Calculated properties

Formula & Space group & Case & Functional & Volume [Å³ per atom] & lab value \\
\hline
Ta2HfB6 & P6/mmm & - & GGA-PBEsol & 9.2 & - \\
Na2LaBiTeS3 & Pm & +0.5% uniaxial strain along [001] & r2SCAN+rVV10+SOC & 26.5 & - \\
GaBNAs & P3m1 & - & BEEF-vdW & 13.2 & - \\
orthorhombic PtSi & - & +1% [001] uniaxial strain & MACE-MPA-0 (machine-learned potential) & 15.2 & unstrained PtSi (Pnma): volume 14.95 Å³/atom (diffraction) \\